With WC, we obtain for cubic PdS$_{2}$ a density of states within about 0.4 eV of the Fermi level of 0.562 states/eV per atom.
Calculations on Al$_{7}$Cu (C2/m, monoclinic) ((001) in-plane biaxial strain of -3.6%) with DFT-PBEsol yield a volume of 15 Å³/atom.
Calculations on MoS$_{4}$W (Pmn2$_{1}$, orthorhombic) with hybrid DFT (HSE06) yield a calculated band gap of 0.0 eV. Experiment gives MoS4W (alloy, P63/mmc) a band gap of 1.4 eV (photoluminescence at ambient conditions).
With DFT-PBE, we obtain for CdO$_{3}$Sn (C2/m, monoclinic) (-3% biaxial strain parallel to (010), zero out-of-plane strain) a mean distance to the nearest neighbour of 2.045 Å, a shortest distance from Cd to its first shell of neighbours of 2.129 Å and a longest distance from Cd to its first shell of neighbours of 2.191 Å.